compound & space group & system & experiment & functional & remark & result \\
\hline
V₂SnS₆ & - & sheet & - & r2SCAN & - & magnetic moment 0.22 μB/atom \\
VTaO₅ & P2/m & at 10 gigapascals & - & LDA & doubtful & m_e* 0.83 m0 \\
caesium dihydrogen arsenate & P2₁ & - & CsH2AsO4 (Fdd2): volume 15.72 Å³/atom (diffraction) & PBE+D3(BJ) & - & volume 16.5 Å³/atom \\
rock-salt GeC & Fm-3m & - & - & LDA & - & volume 10.2 Å³/atom \\
Ga2AlN3 & Imm2 & -1% uniaxial strain along [010] & - & PBEsol & without LO-TO splitting & highest phonon wavenumber at q = 0 (without LO–TO splitting) 706 cm⁻¹ \\
nevskite (bismuth monoselenide) & - & biaxial ε_∥ = +0.5%, (0001) plane & unstrained BiSe (Fm-3m): volume 26.87 Å³/atom (diffraction) & r2SCAN+D3(BJ) & - & volume 30.1 Å³/atom \\
Fe5CoNi4 & P2/m & -0.5% biaxial strain in the (001) plane & - & PBEsol & - & magnetic moment 1.61 μB/atom \\
Pb₇Al₁₆V₆ & Fm3̄m & - & - & PBE & - & E_form 0.39 eV per atom \\
ordered Ga₀.₅Al₀.₅Sb₀.₇₅As₀.₂₅ & Cm & - & - & PBE & doubtful: the gap is so narrow that the bands may be inverted & hole effective mass m_h* harmonically averaged over directions 0.068 m0 \\
Na3SbS4 & I-43m & +6.75% shear strain between [001] and [110] & - & PBEsol & without LO-TO splitting & highest phonon wavenumber at q = 0 (without LO–TO splitting) 380 cm⁻¹ \\
Bi₂SnTe₄ & - & sheet, using the GeBi₂Te₄ cell parameters & - & PBEsol & - & computed E_g 0.75 eV \\
KLaRu2O6 & P4/mmm & - & - & PBE & doubtful & magnetic moment 0.10 μB/atom \\
Ta3NbGe4 & Pmmm & - & - & PBE & - & E_form 0.06 eV per atom \\
TiGeSi₂O₈ & Immm & biaxial ε_∥ = +2%, (100) plane & - & r2SCAN & - & a-axis length 5.529 angstrom; lattice parameter b 6.244 angstrom; c-axis length 6.322 angstrom; calculated density 4.636 g/cm³; average nearest-neighbor distance 1.824 angstrom; shortest O–neighbor distance in the first coordination shell 1.787 angstrom \\
SnTiCd₂O₆ & R3 & biaxial ε_∥ = +1%, (0001) plane & - & PET-OMAD-S (machine-learned potential) & - & E(ε) − E(0) 2.244 meV per atom; avg. in-plane stress (+ = tension) 2.914 GPa \\
ordered Mg₀.₅Zn₀.₅O & R3̄m & [0001] axis strained uniaxially by -3% & - & AM05 & - & volume 9.4 Å³/atom \\
Fe₆CoMn & Pmm2 & - & - & MACE-MPA-0 (machine-learned potential) & - & E_form 0.10 eV per atom \\
In2O & Pn-3m & - & - & PBEsol & without LO-TO splitting & highest phonon wavenumber at q = 0 (without LO–TO splitting) 320 cm⁻¹ \\
SnMgCSe & R3m & [112̄0] axis strained uniaxially by -0.8% & - & LDA & - & volume 21.4 Å³/atom \\
ordered ZnTe₀.₇₅S₀.₂₅ & P4̄3m & biaxial ε_∥ = -1.6%, (001) plane & - & rSCAN & - & m_e* 0.26 m0 \\
RuPbO₃ & R3m & using the PbZrO₃ cell parameters & - & WC & - & magnetic moment 0.38 μB/atom \\
Al₄NiRhMo₂ & R3̄m & at 8 gigapascals & - & PBE & - & a-axis length 4.260 angstrom; c-axis length 20.63 angstrom; calculated density 7.088 g/cm³; average nearest-neighbor distance 2.555 angstrom; shortest Rh–neighbor distance in the first coordination shell 2.526 angstrom; maximum distance from Rh to its first-shell neighbors 2.597 angstrom \\
HfNbO4 & P-4m2 & +3.6% uniaxial strain along [001], other dimensions held & - & PET-OMAD-S (machine-learned potential) & - & E(ε) − E(0) 11.25 meV per atom; uniaxial stress (tension positive) 8.786 GPa \\
CdBaAsF & P4/nmm & - & - & PBEsol & - & m_e* 0.24 m0 \\